Calculated properties

Q: What does HSE12+SOC give for the YBiV<sub>2</sub>O<sub>8</sub>(100) surface (space group I-4m2) (10.8-Å-thick slab)?
A: The calculated bandgap energy is 4.3 eV.
Experiment gives bulk Bi0.5Y0.5VO4 (alloy, I41/amd) a band gap of 2.7 eV (diffuse reflectance onset).